Computed values

LAK predicts that δ-molybdenum mononitride [P63mc] has a volume of 10.3 Å³/atom. In the lab, MoN (P63mc) shows a volume of 10.01 Å³/atom (diffraction).